Computed values

When K3HCl2 (P-3m1) (on the lattice of Rb3HCl2) is calculated with GAM, the calculated bandgap energy is 2.83 eV.
When HfSnS3Se (Cm, monoclinic) (with the lattice vectors of HfPtS3Se) is calculated with HISS, the calculated bandgap energy is 1.49 eV.
We ran HSE on MgAu5As (P4/mmm, tetragonal) (with the lattice vectors of MgPt5As) and found that its calculated bandgap energy is 0.00 eV.
We ran HSE on PtAuNi2Si2 (P3m1, trigonal) and found that its calculated bandgap energy is 0.00 eV.
When GeSnS2Te2 (P3m1) (on the lattice of TiSnS2Te2) is calculated with r2SCAN+D3(BJ), the calculated bandgap energy is 0.00 eV.
When CsKPbF6 (P3m1) (-3% biaxial strain in the (0001) plane) is calculated with GGA-PBEsol, the calculated bandgap energy is 3.66 eV.
We ran OFR2 on BaSrCaFeO5 (Imm2, orthorhombic) and found that its calculated bandgap energy is 0.00 eV.
In experiments on Li2ZnSnS4 (Pc), the band gap is 2.87 eV (powder, diffuse reflectance). When Li2ZnSnS4 (I-42m) is calculated with HSE06@PBE, the calculated bandgap energy is 2.88 eV.
We ran mTASK on ordered CdS0.75Se0.25 (Cm, monoclinic) and found that its calculated bandgap energy is 2.73 eV.
In the lab, B (phase not stated) shows a band gap of 1.53 eV (298 K). When alpha-boron is calculated with HSE, the calculated bandgap energy is 2.04 eV.
We ran LDA on BaAu2P4 (Fddd, orthorhombic) (remark: doubtful: the gap is so narrow that the bands may be crossed or inverted) and found that its calculated bandgap energy is 0.12 eV.
When V2RhSi2 (P4/mbm, tetragonal) is calculated with r²SCAN, the calculated bandgap energy is 0.00 eV.
When CoIrPt8 (P4/m, tetragonal) is calculated with revTPSS, the calculated bandgap energy is 0.00 eV.
When HfTiSi (Fmmm, orthorhombic) is calculated with HSE, the calculated bandgap energy is 0.00 eV.
When TaPd2Ni (P4/mmm, tetragonal) is calculated with GGA-PBEsol, the calculated bandgap energy is 0.00 eV.
When half-Heusler HfPtPb is calculated with HSE, the calculated bandgap energy is 1.04 eV.
When YIrInGa4 (P4/mmm) is calculated with HSE03+SOC, the calculated bandgap energy is 0.00 eV.
When silver metaborate (I-42d, tetragonal) is calculated with HSE, the calculated bandgap energy is 2.89 eV.
We ran optB86b-vdW on Cu5InAl4 (P4/mmm) and found that its calculated bandgap energy is 0.00 eV.
When unstrained BeTe (F-43m) is measured, the band gap is 2.8 eV. When beryllium telluride (F-43m, cubic) (+1.5% [001] uniaxial strain) is calculated with HSE, the calculated bandgap energy is 2.65 eV.
We ran HSE on Sc2AuIn (P4/mmm, tetragonal) (P = 1 GPa) and found that its calculated bandgap energy is 0.00 eV.
We ran mBJ on CdI2-type silicon disulfide (P-3m1, trigonal) (+1% [11-20] uniaxial strain) and found that its calculated bandgap energy is 2.21 eV.
In the lab, BeS (F-43m) shows a band gap of 5.5 eV. When BeS (P42/mnm) is calculated with HSE, the calculated bandgap energy is 4.29 eV.
We ran MS2 on W2B3 (Imm2, orthorhombic) and found that its calculated bandgap energy is 0.00 eV.
When HfTeH2 (R3m) is calculated with rev-vdW-DF2 (remark: doubtful: the gap is so narrow that the bands may be crossed or inverted), the calculated bandgap energy is 0.10 eV.
We ran HSE on LaYPdGa (Amm2) and found that its calculated bandgap energy is 0.00 eV.
In experiments on MoVC (hexagonal), the band gap is 0 eV (a metal, no gap). We ran HSE12s on MoVC (I-42d) and found that its calculated bandgap energy is 0.00 eV.
We ran HSE on Cd4SnSe5 (I4/mmm, tetragonal) (with the lattice vectors of Cd4SnS5) and found that its calculated bandgap energy is 0.00 eV.
We ran DD-RSH-CAM on ordered Si0.5Sn0.5O2 (Cmmm, orthorhombic) and found that its calculated bandgap energy is 5.86 eV.
We ran LDA on ZrSnSe2Te2 (P3m1, trigonal) and found that its calculated bandgap energy is 0.00 eV.
We ran GW (G0W0@HSE06) on Cs2SnHgBr6 (R-3, rhombohedral) ((0001) plane strained biaxially by +3.6%) and found that its calculated bandgap energy is 1.47 eV.
When ordered Ga0.5Al0.5N (R-3m, rhombohedral) is calculated with mBEEF, the calculated bandgap energy is 3.02 eV.